formula  symmetry  case  method  theoretical band gap Eg [eV]  expt.
tetragonal Nb₃B₂  P4/mbm  -  r²SCAN+rVV10  0.0  band gap 0 eV (metallic, no gap)
monoclinic WMoS₂Se₂  Cm  free-standing 2D crystal, thickness of 2 layers  GLLB-SC  1.7  WMoS2Se2 (alloy, P63/mmc): optical gap 1.74 eV (nanostructure, UV-Vis absorbance)
tetragonal BaSrAlNbO₆  I4/mmm  -  r2SCAN  0.8  -
quartz (silicon(IV) oxide)  P3₂21  (0001) face, 5.5 Å thick  HSE06@PBE  5.4  SiO2 (P3221): optical gap 8.5 eV (the onset of absorption, not the exciton's peak, at 80 K, by optical absorption, on a single crystal)
orthorhombic PdPtSn₈  C222  -  PBEsol  0.0  -
rhombohedral CdPbSTe  R3m  -  HSE06@PBE  0.7  -
Li2RuSb2  Cmcm  (010) surface, 7.0 Å film  PBEsol  0.0  -
La2ScInO6  P21/c  (010) surface, 8.6 Å film  PBE  2.6  -
cubic Cu₃AgBr₄  P4̄3m  -  PBE  0.4  -
monoclinic Zr₂Se₃Te  Cm  free-standing 2D crystal, thickness of 2 layers  PBE+D3(BJ)  0.0  -
tetragonal Ba₃SrAl₂Nb₂O₁₂  I4mm  -  r2SCAN  0.8  -
Sc2F3Br3  R3  sheet, 1 layer  PBE0+D3(BJ)  5.2  -
cubic Li₄Mg₄AsP₃  P4̄3m  -  MS2  1.7  -
monoclinic Hf₂ZrS₆  C2/m  free-standing 2D crystal, thickness of 2 layers  LDA  0.9  -
rock-salt rubidium hydride(110) slab  -  4.2 Å thick  HSE06@PBE  3.2  bulk RbH (Fm-3m): optical gap 4.91 eV (at an unstated temperature, by optical transmission)
cubic CaMgRh₄O₈  F4̄3m  -  HSE06  3.1  -